{"compound": "monoclinic Zr2TiSe3Te3", "space_group": "#8", "system": "bismuth substitutional on selenium (Bi_Se) (next to 3 Zr), 1 in every 9 substituted", "method": "r2SCAN+D3(BJ)", "lattice constant a [Å]": 14.42, "lattice constant b [Å]": 3.817, "lattice constant c [Å]": 9.366, "mean distance from the doped site to its 3 nearest neighbours [Å]": 2.990, "change in volume per atom [%]": 0.027}
{"compound": "Ti4C3S", "space_group": "P63/mmc", "system": "N substituting for C (site 2 of 2), 16.7% N", "method": "r2SCAN", "lattice constant a [Å]": 3.126, "lattice constant c [Å]": 21.16, "mean distance from the doped site to its 6 nearest neighbours [Å]": 2.153, "change in volume per atom [%]": -0.839}
{"compound": "Au9AgIn2", "space_group": "P4/mmm", "method": "r2SCAN", "lattice constant a [Å]": 4.201, "lattice constant c [Å]": 12.29}
{"compound": "tetragonal NbPt12Al3 intermetallic", "space_group": "#123", "system": "indium substitutional on aluminum (In_Al) (site 2 of 2), 1 in every 6 substituted", "method": "r2SCAN", "lattice constant a [Å]": 3.934, "lattice constant c [Å]": 15.67, "mean distance from the doped site to its 12 nearest neighbours [Å]": 2.821, "change in volume per atom [%]": 1.218}
{"compound": "karrooite (MgTi2O5)", "space_group": "Cmcm", "system": "Pt substituting for Mg, 1 in 6", "method": "r2SCAN", "lattice constant a [Å]": 3.729, "lattice constant b [Å]": 9.811, "lattice constant c [Å]": 10.08, "mean distance from the doped site to its 6 nearest neighbours [Å]": 2.238, "change in volume per atom [%]": 1.549}
{"compound": "trigonal zinc gallium tin oxide (ZnGa2SnO6)", "space_group": "#164", "method": "r2SCAN", "lattice constant a [Å]": 3.154, "lattice constant c [Å]": 13.74}
{"compound": "tetragonal Ti2Rh2CoCuAl2", "space_group": "#115", "system": "germanium substitutional on aluminum (Ge_Al), 1 in every 8 substituted", "method": "PBEsol", "lattice constant a [Å]": 4.222, "lattice constant c [Å]": 5.990, "mean distance from the doped site to its 8 nearest neighbours [Å]": 2.598, "change in volume per atom [%]": 0.068}
{"compound": "Y5Si3", "space_group": "P63/mcm", "experiment": "a = 8.403, c = 6.303 Å", "method": "r2SCAN", "lattice constant a [Å]": 8.456, "lattice constant c [Å]": 6.399}